First-principles data

MgGeN2 (P3m1), +1.6% uniaxial strain along [0001], other dimensions held
functional: PET-OMat-S (machine-learned potential)
E_strain: 2.705 meV/atom
uniaxial stress (+ tensile, − compressive): 4.198 GPa

SnHfS2Se2 (P3m1, #156), under uniaxial strain of -2.25% in the [11-20] direction, other dimensions fixed
functional: r2SCAN+D3(BJ)
remark: without LO-TO splitting
highest Γ-point phonon frequency: 340 cm^-1

SnSiO4 (P21)
functional: rigid-ion Morse (force field)
remark: doubtful: it relaxed to a cell whose proportions differ from the given one's by over 8%
cell volume per atom: 14.5 Å³/atom

Pb2Cs2Cl3Br3 (Cm, #8), biaxially strained by +0.8% in the (100) plane
functional: LDA
lattice parameter a: 8.012 angstrom
cell parameter along the b axis: 8.015 angstrom
cell length c: 11.42 angstrom
density: 4.648 g/cm^3
average nearest-neighbour interatomic distance: 2.988 angstrom
minimum first-shell distance around Cl: 2.778 angstrom

HAlO2 (Pmn2_1, #31), at 5 GPa
functional: GGA-PBE
lowest zone-center optical phonon frequency (negative if imaginary): 278.4 cm^-1
average high-frequency dielectric constant: 3.187
directionally averaged long-wavelength refractive index: 1.785
lab value: HAlO2 (boehmite, Cmcm) at ambient pressure: refractive index 1.64 (at 589 nm, single listed index)

HgSiNP (P3m1, #156), under uniaxial strain of +1.5% in the [11-20] direction, other dimensions fixed
functional: HSE06+D3(BJ)
computed smallest valence-to-conduction band gap at the same k-point: 0.878 eV

HfFe2SrO6 (R32, #155)
functional: GGA-PBEsol
remark: doubtful
ΔEf: -2.20 eV per atom

InAlN2 (P3m1), -2% biaxial strain in the (11-20) plane
functional: HSE06@PBE
computed bandgap energy: 2.15 eV
lab value: Al0.5In0.5N (alloy, wurtzite, P63mc): optical gap 2.56 eV (film, sputtered on sapphire, degenerate n-type 10^20-10^21 cm-3, Burstein-Moss shifted)

PtMoTi2Si4 (Pm, #6), at 16 GPa
functional: GGA-PBE
computed bandgap energy: 0.00 eV

Si4C3Ge (Amm2, #38), -2% [001] uniaxial strain
functional: r²SCAN
longest Ge–X distance (X = first-shell neighbor): 2.212 angstrom
mean transverse normal strain: 0.555 %

TiMnO3 (R3c, #161), at 2.5 GPa
functional: GGA-PBEsol
remark: doubtful
direction-averaged hole mass mh (harmonic mean): 3.680 m_e

HfSSe (P3m1, #156), +1% (0001) biaxial strain, out-of-plane dimension fixed
functional: rev-vdW-DF2
E_strain: 2.368 meV/atom
mean in-plane stress (negative in compression): 1.605 GPa

Ga3InSe4 (P3m1, #156)
functional: PET-OMat-S+D3(BJ) (machine-learned potential)
second-order elastic constant C44: 10.66 GPa

MnS (R-3m, #166)
functional: r²SCAN
polycrystalline shear modulus in the Voigt-Reuss-Hill approximation: 47.01 GPa
aggregate Young's modulus Y (VRH): 118.6 GPa
second-order elastic constant C11: 147.5 GPa
second-order elastic constant C12: 49.93 GPa
second-order elastic constant C13: 51.83 GPa
second-order elastic constant C33: 142.9 GPa

YScAl2N4 (P2/m), -1.5% biaxial strain in the (001) plane, other dimensions held
functional: SevenNet-0 (machine-learned potential)
remark: without LO-TO splitting
highest Γ-point phonon frequency: 750 cm^-1

Al5Hg (P-6m2, #187)
functional: PET-OMAD-S (machine-learned potential)
lowest zone-center optical phonon frequency (negative if imaginary): 14.81 cm^-1

Sr4AlNbO8 (C2/m)
functional: PET-MAD-S 1.6 (machine-learned potential)
bulk modulus B: 129 GPa

SnZnAs2 (P-4m2, #115)
functional: GGA-PBEsol
polycrystalline shear modulus in the Voigt-Reuss-Hill approximation: 31.38 GPa
aggregate Young's modulus Y (VRH): 80.46 GPa
relative energy vs. the I-42d polymorph: 4.45 meV/atom
Poisson's ratio (Hill): 0.282
longitudinal acoustic velocity (polycrystalline average): 4.322 km/s
aggregate shear-wave velocity VS: 2.381 km/s
lab value: SnZnAs2 (I-42d): Young's modulus 97.7 GPa, transverse speed of sound 2.49 km/s

PbSn4Si3 (Pmm2, #25)
functional: PET-OMat-S (machine-learned potential)
lowest zone-center optical phonon frequency (negative if imaginary): 29.83 cm^-1

Hg3Ni2P10 (R3m, #160)
functional: GGA-PBE
ΔEf: -0.03 eV per atom

LuKS2 (R-3m, #166)
functional: r²SCAN
cell volume per atom: 24.7 Å³/atom
lab value: volume 24.61 Å³/atom (301 K, diffraction)

LiAlH4 (P-43m), +0.75% biaxial strain in the (110) plane
functional: GGA-PBEsol
computed bandgap energy: 3.58 eV

Ta2LaNaO6 (P4/mmm, #123)
functional: GGA-PBEsol
density: 8.053 g/cm^3
average nearest-neighbour interatomic distance: 2.153 angstrom
lattice parameter a: 4.005 angstrom
cell length c: 7.969 angstrom
average Na-site bond length (12 nearest neighbors): 2.880 angstrom

Cs2Se (P21/c)
functional: GGA-PBE
computed bandgap energy: 1.84 eV